DFT results

* HfS2 (hafnium(IV) sulfide) in Pnma: DFT-r2SCAN ε_elec from r2SCAN 11.04 [experiment: HfS2 (P-3m1): electronic permittivity = 6.2 (in the basal plane)]
* RuSeS in P2_13: DFT-r2SCAN ε_elec from r2SCAN 15.47
* Ca2PI in R-3m: DFT-r2SCAN ε_elec from r2SCAN 5.38
* LiSr2ReO6 in I4/m: DFT-r2SCAN ε_elec from r2SCAN 4.39